In experiments on CaGeO3 (Pnma), a = 5.27 Å (single crystal, 295 K, single-crystal XRD, on the paper's own axes). Within vdW-DF-cx, CaGeO3 perovskite (space group No. 62) is found to have a lattice constant a of 5.309 Å, a lattice constant b of 7.466 Å and a lattice constant c of 5.270 Å.

When Rh3Ce (Pm-3m) is measured, a = 4.037 Å (Cu3Au type). Rh3Ce (space group No. 221) was studied in revPBE+D3, where its lattice constant a equals 3.992 Å.

In the lab, Ga5Gd3O12 (Ia-3d) shows a = 12.376 Å (garnet, high-purity stoichiometric). Within AM05, GGG (Ga5Gd3O12) is found to have a lattice constant a of 12.372 Å.

Experiment gives La3Se4 (I-43d) a = 9.048 Å (Th3P4 type). Within GGA-PBE, La3Se4 (space group I-43d) is found to have a lattice constant a of 9.097 Å.

In the lab, As2O5 (P212121) shows a = 4.626, b = 8.45, c = 8.646 Å (diffraction, on the paper's own axes). orthorhombic As2O5 was studied in vdW-DF3-opt2, where its lattice constant a equals 4.678 Å, its lattice constant b equals 8.476 Å and its lattice constant c equals 8.755 Å.

In experiments on Fe2GeO4 (Fd-3m), a = 8.409 Å (brunogeierite). Within revPBE+D3, spinel Fe2GeO4 (remark: D3 may have made this false) is found to have a lattice constant a of 8.423 Å.

ThCr2Si2-type Pd2LaAs2 was studied in revPBE+D3, where its lattice constant a equals 4.235 Å and its lattice constant c equals 10.427 Å.

In the lab, Pb2RbBr5 (I4/mcm) shows a = 8.445, c = 14.593 Å (tetragonal (NH4)Pb2Br5 type, 300 K, synchrotron X-ray powder diffraction). Within HSE, Pb2RbBr5 (space group No. 140) is found to have a lattice constant a of 8.509 Å and a lattice constant c of 15.255 Å.

When Cs5P5Se12 (P-4) is measured, a = 13.968, c = 7.546 Å (292 K, diffraction). Within r²SCAN, Cs5P5Se12 (space group No. 81) is found to have a lattice constant a of 14.172 Å and a lattice constant c of 7.631 Å.

Experimentally, Fe4CaSb12 (Im-3) has a = 9.159 Å (polycrystal, powder X-ray diffraction). filled skutterudite Fe4CaSb12 was studied in PBE0, where its lattice constant a equals 9.247 Å.

When TiBaO3 (Pm-3m) is measured, a = 3.98 Å (perovskite (E2_1), indexed as cubic perovskite type). Within r²SCAN, cubic perovskite TiBaO3 is found to have a lattice constant a of 4.006 Å.

In experiments on Sn2Mn (I4/mcm), a = 6.66 Å (tI12). Within optB88-vdW, Sn2Mn (space group No. 140) is found to have a lattice constant a of 6.668 Å and a lattice constant c of 5.441 Å.

Experiment gives Ba4B11O20F (Cmc21) a = 18.811, b = 10.715, c = 8.603 Å (296 K, diffraction, on the paper's own axes). Within RPBE, Ba4B11O20F (space group Cmc21) (remark: it relaxed far from the starting structure) is found to have a lattice constant a of 19.312 Å, a lattice constant b of 11.065 Å and a lattice constant c of 8.865 Å.

As measured, Au3Ho (Pmmn) has a = 4.966, b = 6.06, c = 5.086 Å (diffraction, on the paper's own axes). Within PBE+D3, Au3Ho (space group No. 59) is found to have a lattice constant a of 4.967 Å, a lattice constant b of 6.044 Å and a lattice constant c of 5.101 Å.

As measured, Cr2ZnS4 (Fd-3m) has a = 9.997 Å (spinel). Within vdW-DF-cx, spinel Cr2ZnS4 is found to have a lattice constant a of 9.899 Å.

Experiment gives Al3Y (P63/mmc) a = 6.276, c = 4.582 Å. D019 Al3Y was studied in BEEF-vdW, where its lattice constant a equals 6.303 Å and its lattice constant c equals 4.567 Å.

Measurements on Li2CdGeS4 (Pmn21) find a = 7.737, b = 6.85, c = 6.369 Å (296 K, diffraction, on the paper's own axes). Within optB86b-vdW, Li2CdGeS4 (space group Pmn21) is found to have a lattice constant a of 7.771 Å, a lattice constant b of 6.821 Å and a lattice constant c of 6.402 Å.

As measured, Rh2CuS4 (Fd-3m) has a = 9.72 Å (spinel). spinel Rh2CuS4 was studied in B3LYP, where its lattice constant a equals 9.978 Å.

As measured, W18O49 (P2/m) has a = 18.318, b = 3.783, c = 14.028 Å (diffraction structure refinement, on the paper's own axes). Within r2SCAN+D3, gamma-tungsten oxide (W18O49) is found to have a lattice constant a of 14.029 Å, a lattice constant b of 3.781 Å, a lattice constant c of 17.694 Å and a cell angle β of 110.65 degrees.

In the lab, RuTi (Pm-3m) shows a = 3.06 Å (CsCl type). Within DFT-LDA, B2 RuTi is found to have a lattice constant a of 3.021 Å.

Within HSE06+D3, Cs3Nb2AsSe11 (space group Cc) is found to have a lattice constant a of 14.965 Å, a lattice constant b of 13.462 Å, a lattice constant c of 10.017 Å and a cell angle β of 98.53 degrees.

In the lab, InLiS2 (Pna21) shows a = 6.887, b = 8.05, c = 6.474 Å (diffraction, on the paper's own axes). orthorhombic InLiS2 was studied in rev-vdW-DF2, where its lattice constant a equals 6.930 Å, its lattice constant b equals 8.063 Å and its lattice constant c equals 6.535 Å.

Experiment gives FeNbSb (F-43m) a = 5.95 Å (half-Heusler). Within AM05, FeNbSb (space group No. 216) is found to have a lattice constant a of 5.879 Å.

Measurements on TaYO4 (P2/c) find a = 5.295, b = 5.46, c = 5.108 Å (M' monoclinic, 300 K, P2/a setting, powder XRD, on the paper's own axes). Within rVV10, M'-type TaYO4 is found to have a lattice constant a of 5.163 Å, a lattice constant b of 5.515 Å, a lattice constant c of 5.359 Å and a cell angle β of 96.24 degrees.